Compound  Space group  Case  Functional  Remark  Effective mass of electrons [m₀]  experiment
gamma-TaNO  -  -0.8% uniaxial strain along [100]  PBEsol  -  1.10  -
YScBN3  Imm2  -  SCAN  -  0.42  -
GaInO$_{3}$  R32, no. 155  -0.75% uniaxial strain along [0001]  r2SCAN  -  0.21  -
PbGeSeS$_{3}$  P1, no. 1  -  PBEsol  doubtful  0.20  -
K$_{6}$NbPSe$_{8}$  R3, no. 146  -  PBE  -  0.52  -
KAg2PS4  I-42m  -  GLLB-SC  -  0.26  -
β-BiI  C2/m, no. 12  +0.5% uniaxial strain along [100]  r²SCAN+D3(BJ)  -  0.20  BiI (C2/m): electron mass 0.15 m_e (2.6e+18 carriers per cm³, in the basal plane, Shubnikov-de Haas cyclotron mass)
BiAlO3  R3m  -  PBE  -  0.33  -
Pb$_{2}$Cd$_{2}$SnSe$_{5}$  R3m, no. 160  -  PBEsol  doubtful: the gap is so narrow that the bands may be inverted  0.16  -
In$_{3}$GaSe$_{3}$S  -  freestanding sheet, -0.75% biaxial strain in its plane  LDA  -  0.18  -
K$_{2}$Zn$_{3}$P$_{2}$Br$_{2}$  Ima2, no. 46  +3% shear strain between [001] and [100]  PBE  -  0.28  -
ordered Mg$_{0.8}$Zn$_{0.2}$O  Immm, no. 71  on the lattice of Mg4CdO5  LDA  -  0.32  -